Simulation summary

When trigonal Zn₆S₅Se (P3m1, no. 156) ((0001) biaxial strain, ε = -3%) is calculated with HSE06@PBE, the calculated band gap is 2.6 eV. As measured, CsPbBr1.5Cl1.5 (alloy, Pnma) has a band gap of 2.6 eV (diffuse reflectance). We ran PBEsol on Cs2Pb2Cl3Br3 (P-4m2) and found that its calculated band gap is 1.6 eV. When orthorhombic KAuO₅ (Ibam, no. 72) is calculated with HSE06@PBE, the calculated band gap is 3.0 eV. When TaNbO5 (Pmn21) (+3% biaxial strain in the (001) plane) is calculated with PBEsol, the calculated band gap is 2.3 eV. We ran optB88-vdW on orthorhombic Mn₂RuPtSb₂ (Pmn2₁, no. 31) and found that its calculated band gap is 0.0 eV. We ran PBE on Li2GaAlO4 (C2/m) (-1% biaxial strain in the (001) plane) and found that its calculated band gap is 4.6 eV. When TaNbSe5 (Pmm2) is calculated with LDA, the calculated band gap is 0.3 eV. We ran PBEsol on Na4BN2Cl (P4/mmm) and found that its calculated band gap is 1.1 eV.